[DFT (PBEsol)] wurtzite SiGe (P6₃mc, hexagonal), uniaxial strain ε = +2.4% along [112̄0]: average volume per atom = 21.5 Å³/atom
[DFT (PBE)] alpha-trisilicon tetranitride, ε_biax = +2.4% in the (112̄0) plane, all other strains zero: electron effective mass = 0.39 m_0; vs measured: Si3N4 (amorphous): electron mass 0.5 m_e (film, approximate value)
[r2SCAN meta-GGA] Sc₂TaNbO₈ (P2, monoclinic): average distance from the Sc site to its 8 nearest neighbors = 2.393 Å
[PBE+rVV10L] Se₅O (C2, monoclinic): computed bandgap = 0.56 eV
[DFT (PBE)] Ba₂ZrNbO₆ (P4/mmm, tetragonal): E_f = -3.05 eV per atom
[DFT (PBE)] Al₅P₄As (Imm2, orthorhombic): average volume per atom = 21.4 Å³/atom
[DFT (PBEsol)] AgCu2Ga (P4/mmm), +1% biaxial strain in the (001) plane: density of states N(E) averaged over approximately E_F ± 0.2 eV = 0.270 states/eV per atom, mean magnitude of the group velocity on the Fermi surface = 10.59 10⁵ m/s, mean in-plane stress σ_∥ (positive = tensile) = 0.460 GPa
[DFT-LDA] 2H-tungsten(IV) selenide, biaxial ε_∥ = +3.6%, (0001) plane: average volume per atom = 20.6 Å³/atom; vs measured: unstrained WSe2 (P63/mmc): volume 20.26 Å³/atom (diffraction)